DFT results

1. Ga3AlNAs3 (Pmm2): HSE06 E_form -0.4 eV atom⁻¹
2. Ga₂AlBSb₄ (I4̄2m): r2SCAN+SOC (remark: doubtful: it includes the strain energy of another functional's geometry) E_form 0.0 eV atom⁻¹
3. CaCuZn (Imma): r2SCAN E_form -0.2 eV atom⁻¹
4. MgHfBi (P4/nmm): r2SCAN E_form -0.3 eV atom⁻¹
5. intermetallic LaIrAl₆ (P4/mmm): HSE06 (remark: doubtful: it includes the strain energy of another functional's geometry) E_form -0.7 eV atom⁻¹
6. TaMoSe₃Te (P3m1): r2SCAN+D3(BJ) E_form -0.7 eV atom⁻¹
7. TePI (P3m1): r2SCAN+D3(BJ) E_form -0.1 eV atom⁻¹
8. intermetallic HfNi (P4/nmm): HSE06 E_form -0.3 eV atom⁻¹ [expt.: HfNi (Cmcm): formation enthalpy = -96.6 kJ/mol (298 K, direct synthesis calorimetry)]